DFT results

1. NaCa₂TaO₅ [Immm]: CAM-B3LYP (remark: without LO-TO splitting) maximum zone-center phonon frequency (no LO-TO splitting) 777 1/cm
2. chalcopyrite ZnGeSb₂, (001) biaxial strain, ε_∥ = +3%, ε_⊥ = 0: LDA (remark: without LO-TO splitting) maximum zone-center phonon frequency (no LO-TO splitting) 213 1/cm
3. NbVMo₂ [F4̄3m]: PBEsol (remark: without LO-TO splitting) maximum zone-center phonon frequency (no LO-TO splitting) 282 1/cm
4. Pb₄HgS₃Se₂ [I4mm]: r2SCAN (remark: without LO-TO splitting) maximum zone-center phonon frequency (no LO-TO splitting) 207 1/cm
5. RbBrF2 [P63/mmc], +2% biaxial strain in the (0001) plane: SevenNet-0 (machine-learned potential) (remark: without LO-TO splitting) maximum zone-center phonon frequency (no LO-TO splitting) 421 1/cm
6. Pd₂CuGa [P4/mmm]: HSE12s (remark: without LO-TO splitting) maximum zone-center phonon frequency (no LO-TO splitting) 220 1/cm
7. Fe₂Pd₄CuPt [Cmmm], 8 GPa: EAM (force field) (remark: without LO-TO splitting) maximum zone-center phonon frequency (no LO-TO splitting) 264 1/cm
8. Pd3In2 [I4/mmm]: PBEsol (remark: without LO-TO splitting) maximum zone-center phonon frequency (no LO-TO splitting) 173 1/cm
9. Fr₂CuAgO₄ [Amm2], uniaxially strained by +3% along [100]: PBEsol (remark: without LO-TO splitting) maximum zone-center phonon frequency (no LO-TO splitting) 604 1/cm
10. SrPbO₂ [Pmmn]: MACE-MPA-0 (machine-learned potential) (remark: doubtful: it relaxed to a cell whose proportions differ from the given one's by over 8%; without LO-TO splitting) maximum zone-center phonon frequency (no LO-TO splitting) 589 1/cm
11. Ga₂AlAsSb₂ [I4̄m2]: PBEsol (remark: without LO-TO splitting) maximum zone-center phonon frequency (no LO-TO splitting) 265 1/cm
12. TiSi₃C₄ [Amm2], (001) biaxial strain, ε = -2%: PBEsol (remark: without LO-TO splitting) maximum zone-center phonon frequency (no LO-TO splitting) 828 1/cm
13. TaNiSi [F4̄3m]: vdW-DF3-opt1 (remark: without LO-TO splitting) maximum zone-center phonon frequency (no LO-TO splitting) 304 1/cm
14. aluminium nitride [R3m], uniaxially strained by +0.8% along [0001]: r2SCAN (remark: without LO-TO splitting) maximum zone-center phonon frequency (no LO-TO splitting) 867 1/cm; vs observed: AlN (F-43m): highest zone-centre phonon = 646 cm⁻¹ (film, infrared spectroscopic ellipsometry)
15. Ba₂PBr [R3̄m], with the lattice vectors of Ba₂PCl: PET-OMat-S (machine-learned potential) (remark: without LO-TO splitting) maximum zone-center phonon frequency (no LO-TO splitting) 214 1/cm
16. KBiTi₂O₆ [P4mm]: PBEsol (remark: without LO-TO splitting) maximum zone-center phonon frequency (no LO-TO splitting) 760 1/cm